Calculated properties

formula, space group, system, theory, remark, "calculated direct gap E_g,dir [eV]", lab value
aluminium arsenide (AlAs), -, under biaxial strain of -0.8% in the (110) plane, GLLB-SC, -, 3.303, "unstrained AlAs (zinc blende, F-43m): smallest direct gap = 3.03 eV (300 K)"
TiPBr, P3m1, -0.5% biaxial strain in the (0001) plane, PBE+D3(BJ), -, 1.179, -
magnesium silicon nitride (MgSiN₂), R3m, -, HSE06@PBE, -, 2.847, "MgSiN2 (Pna21): smallest direct gap = 6.35 eV (film, optical transmittance)"
GeRu₂Si, P2₁, -, GW (G0W0 from PBEsol), "doubtful: the step to a band edge, which was taken from another method's bands, may not hold here", 0.481, "RuSi0.5Ge0.5 (alloy, P213): band gap = 0.2 eV (electrical transport)"